CuRhF6 (P-3) by PBEsol (remark: doubtful) => largest spin moment on one atom 0.772 μB, energy relative to the R-3 order 54.17 meV/atom
Pb4MnSe2Te3 (I4mm), biaxially strained by +1.2% in the (001) plane by HSE06 (remark: not the ground state) => largest spin moment on one atom 4.665 μB, energy relative to the unstrained cell 3.134 meV/atom, mean in-plane stress, positive in tension 1.298 GPa
CrAl (Fd-3m), biaxially strained by -1.5% in the (110) plane by PBEsol+SOC => largest spin moment on one atom 1.188 μB, largest orbital moment on one atom, in size 0.003 μB
MnSnGe (I4mm), udud magnetic order by PBEsol => largest spin moment on one atom 2.432 μB
Ag3CrH6 (C2/m) by PBEsol+SOC => largest spin moment on one atom 2.764 μB, largest orbital moment on one atom, in size 0.032 μB
C8H28F6N2O4V2 (P-1), at 0.5 GPa by r2SCAN+D3(BJ)+SOC => largest spin moment on one atom 1.035 μB, largest orbital moment on one atom, in size 0.012 μB
SrPbLa2CoTe2O12 (R3) by r2SCAN+rVV10 => largest spin moment on one atom 2.627 μB
manganese aluminum (Pm-3m), UUDD spin arrangement by HISS => largest spin moment on one atom 3.572 μB [measured: MnAl (τ, P4/mmm): ordered moment = 1.94 μB (for Mn)]
RuGaCl6 (R-3) by r2SCAN-L => largest spin moment on one atom 0.769 μB
V2OF5 (C2), biaxially strained by -2.4% in the (001) plane by PBEsol (remark: doubtful: differences from other cells or methods may come from unequal k-meshes, smearings or other settings) => largest spin moment on one atom 1.091 μB
HoNi3B2 (P6/mmm) by PBEsol+SOC (remark: not the ground state) => largest spin moment on one atom 3.500 μB, largest orbital moment on one atom, in size 4.119 μB
Ag2FeSnS4 (Fmm2) by PBEsol => largest spin moment on one atom 3.042 μB
AuCuFe2O4 (P-6m2), biaxially strained by -1.2% in the (0001) plane by LAK => largest spin moment on one atom 4.130 μB
chromium diarsenide (Pnnm), udud magnetic order by HSE12s => largest spin moment on one atom 3.198 μB
LaCrCl2F4 (I4/mmm), alternating spin-up and spin-down (001) planes by r2SCAN => largest spin moment on one atom 2.538 μB, energy relative to the ferromagnetic start 1.38 meV per Cr atom
C14H20CuF12N2O2 (P2/c) by PBEsol+SOC => largest spin moment on one atom 0.530 μB, largest orbital moment on one atom, in size 0.020 μB
β-oxygen by TPSSh => largest spin moment on one atom 0.811 μB
Cu2FeAlO4 (P-3m1) by r2SCAN => largest spin moment on one atom 4.071 μB
sodium manganese(III) oxide (P2/c), [001] axis strained uniaxially by +0.75% by r2SCAN => largest spin moment on one atom 3.620 μB [measured: unstrained NaMnO2 (C2/m): ordered moment = 2.92 μB (for Mn, neutron powder diffraction)]
CsScFe2F10 (Pmma) by r2SCAN => largest spin moment on one atom 4.270 μB
MnRh2WO8 (P2/m) by HSE06 => largest spin moment on one atom 3.080 μB
C8H28F10N4O2Ti2 (P2_1/c), P = 2.5 GPa by PBEsol (remark: not the ground state; doubtful) => largest spin moment on one atom 0.682 μB
Ti2Cr2CN3 (Cmm2), [001] axis strained uniaxially by +1% by HSE06 => largest spin moment on one atom 2.691 μB
Fe4Pt (I4/m), spins up-up-down by PBEsol => largest spin moment on one atom 2.540 μB, density of states within about 0.4 eV of the Fermi level 1.434 states/eV per atom, spin polarisation near the Fermi level 1.91 %